{"formula": "monoclinic BaAl4Se7", "sg": "Pc", "case": "using the r2SCAN-rVV10 relaxed structure", "xc": "B3LYP", "calculated least direct gap [eV]": 3.84}
{"formula": "zinc aluminate spinel", "case": "structure from r2SCAN relaxation", "xc": "G0W0@HSE06", "calculated least direct gap [eV]": 7.60}
{"formula": "chalcopyrite zinc tin arsenide", "sg": "I-42d", "case": "using the r2SCAN-rVV10 relaxed structure", "xc": "G0W0@HSE06", "calculated least direct gap [eV]": 0.90, "experiment": "band gap 0.65 eV"}
{"formula": "rhombohedral Na3Sn2ClF6", "sg": "R-3c", "xc": "rVV10", "calculated least direct gap [eV]": 3.30}
{"formula": "Sb2O3", "sg": "Fd-3m", "xc": "r2SCANh", "calculated least direct gap [eV]": 4.52, "experiment": "Sb2O3 (orthorhombic, Pccn): optical gap 3.3 eV"}
{"formula": "cubic disodium oxide", "sg": "Fm-3m", "xc": "PBE0", "calculated least direct gap [eV]": 4.18}
{"formula": "tetragonal Na3MoO4Cl", "sg": "P4/nmm", "case": "structure from r2SCAN relaxation", "xc": "CAM-B3LYP", "calculated least direct gap [eV]": 9.12}
{"formula": "monoclinic sodium trititanate", "sg": "P21/m", "case": "structure from r2SCAN relaxation", "xc": "r2SCAN0", "calculated least direct gap [eV]": 5.92, "experiment": "optical gap 3.7 eV (pristine, undoped, UV-vis diffuse reflectance)"}
{"formula": "cotunnite (lead(II) chloride)", "sg": "Pnma", "case": "using the r2SCAN-rVV10 relaxed structure", "xc": "DD-r2SCANH with spin-orbit coupling", "calculated least direct gap [eV]": 5.04, "experiment": "band gap 4.86 eV (probably a direct gap, at an unstated temperature, from optical spectra, on microcrystals embedded in NaCl)"}
{"formula": "2H-tin(IV) sulfide", "sg": "P-3m1", "xc": "r2SCAN+rVV10, corrected for spin-orbit coupling", "calculated least direct gap [eV]": 2.21, "experiment": "smallest direct gap 2.88 eV (CdI2 type, single crystal, forbidden direct transitions, optical absorption)"}
{"formula": "AgCd2GaS4", "sg": "Pmn21", "xc": "DFT (r2SCAN)", "calculated least direct gap [eV]": 1.55, "experiment": "band gap 2.28 eV (single crystal, 297 K, optical absorption edge)"}
{"formula": "Ba3P3O10Cl", "sg": "Pca21", "case": "on the r2SCAN structure", "xc": "PBE0", "calculated least direct gap [eV]": 7.79}
{"formula": "monoclinic copper diphosphide", "sg": "P21/c", "case": "structure from r2SCAN relaxation", "xc": "HISS", "calculated least direct gap [eV]": 1.91}
{"formula": "wurtzite-stannite Cu2CdGeS4", "sg": "Pmn21", "xc": "MS2", "calculated least direct gap [eV]": 0.71, "experiment": "band gap 2.04 eV (powder, external quantum efficiency edge)"}
{"formula": "CaZn2P2", "sg": "P-3m1", "xc": "B3LYP", "calculated least direct gap [eV]": 2.03}
{"formula": "orthorhombic Ba3Ho2P4S16", "sg": "Pbcn", "xc": "hybrid DFT (HSE06)", "remark": "4f levels left out", "calculated least direct gap [eV]": 3.48}